Simulation summary

Task: estimate the HSE result for BaGa2SnO6 (P6_3/m, no. 176).
Answer: calculated direct band gap 5.05 eV and D_calc 5.50 g/cm3

Q: What does HSE give for Sr2GeI2 (P2_1/m, no. 11)?
A: The calculated direct band gap is 0.59 eV.

Task: estimate the r²SCAN0 result for HgSi2O5 (Pbcn, no. 60).
Answer: calculated direct band gap 6.42 eV, D_calc 4.80 g/cm3 and signed distance to the hull of all other phases (positive above) 32 meV per atom

Task: estimate the HSE result for Si3PON5 (Pc).
Answer: calculated direct band gap 6.08 eV

Task: estimate the HSE result for TiSn3O8 (Immm).
Answer: calculated direct band gap 3.83 eV, calculated band gap with SOC 3.83 eV, D_calc 6.35 g/cm3 and signed distance to the hull of all other phases (positive above) 32 meV per atom

Q: What does HSE give for Lu2ScGa3O9 (P6_3cm, no. 185)?
A: The calculated direct band gap is 4.73 eV and the calculated band gap with SOC is 4.68 eV.

Q: What does HSE give for SnP2O7 (P2_1/c, no. 14)?
A: The calculated direct band gap is 6.40 eV, the D_calc is 3.59 g/cm3 and the signed distance to the hull of all other phases (positive above) is -89 meV per atom.

Task: estimate the HSE result for CdP2 (I4_122, no. 98).
Answer: calculated direct band gap 2.18 eV, D_calc 4.30 g/cm3 and signed distance to the hull of all other phases (positive above) 26 meV per atom
As measured, CdP2 (P43212) has a band gap of 2.02 eV (single crystal, 293 K). As measured, CdP2 (α, Pna21) has a density of 4.18 g/cm³ (single crystal, X-ray).

Q: What does HSE give for LiTaO2 (P6_3/mmc, no. 194)?
A: The calculated direct band gap is 2.71 eV and the calculated band gap with SOC is 2.47 eV.

Task: estimate the HSE result for MgZnO2 (Cmmm, no. 65).
Answer: calculated direct band gap 3.78 eV
When MgZnO2 (alloy, P63mc) is measured, the band gap is 4.5 eV (film).

Q: What does HSE give for InGeSbTe4 (Pnma, no. 62)?
A: The calculated direct band gap is 0.31 eV.

Task: estimate the HSE result for orthorhombic ZnGeN2.
Answer: calculated direct band gap 3.21 eV and calculated band gap with SOC 3.21 eV
Measurements on it find a band gap of 3.2 eV and a band gap of 3.3 eV (orthorhombic).

Task: estimate the HSE result for Be2Si8C9 (P3m1).
Answer: calculated direct band gap 1.69 eV

Q: What does HSE06+D3 give for Hg2BeTe3 (Cmc2_1, no. 36)?
A: The calculated direct band gap is 1.38 eV, the D_calc is 7.68 g/cm3 and the signed distance to the hull of all other phases (positive above) is 11 meV per atom.

Task: estimate the HSE result for TlBiSe2 (R-3m, no. 166).
Answer: calculated direct band gap 0.50 eV

Q: What does HSE give for Ba2SrIr2O9 (Cm)?
A: The calculated direct band gap is 2.18 eV, the D_calc is 7.18 g/cm3 and the signed distance to the hull of all other phases (positive above) is 29 meV per atom.

Q: What does HSE give for Sc2RhTa3O6F12 (P-3, no. 147)?
A: The calculated direct band gap is 4.59 eV and the calculated band gap with SOC is 4.53 eV.

Q: What does r²SCAN give for Be2GeO4 (Cmc2_1, no. 36)?
A: The calculated direct band gap is 4.66 eV.

Q: What does r²SCAN+rVV10 give for MgI (P6_3/mmc, no. 194)?
A: The calculated direct band gap is 1.59 eV.

Task: estimate the HSE result for Na4MgGa10Ge(N3)4N12 (Cmc2_1, no. 36).
Answer: calculated direct band gap 3.09 eV

Task: estimate the HSE result for ZnInAl3As4Se (Cm).
Answer: calculated direct band gap 1.91 eV, calculated band gap with SOC 1.87 eV, D_calc 4.43 g/cm3 and signed distance to the hull of all other phases (positive above) 19 meV per atom

Task: estimate the HSE result for HgIn2GeP4 (I-42m, no. 121).
Answer: calculated direct band gap 1.08 eV and D_calc 5.42 g/cm3

Task: estimate the HSE result for BeS (Cmc2_1, no. 36).
Answer: calculated direct band gap 4.32 eV, D_calc 2.25 g/cm3 and signed distance to the hull of all other phases (positive above) 81 meV per atom
Experiment gives BeS (cubic, F-43m) a density of 2.36 g/cm³ (298 K).

Q: What does HSE give for ZnO (P4/nmm, no. 129)?
A: The calculated direct band gap is 2.28 eV.
When ZnO (P63mc) is measured, the band gap is 3.2 eV (bulk).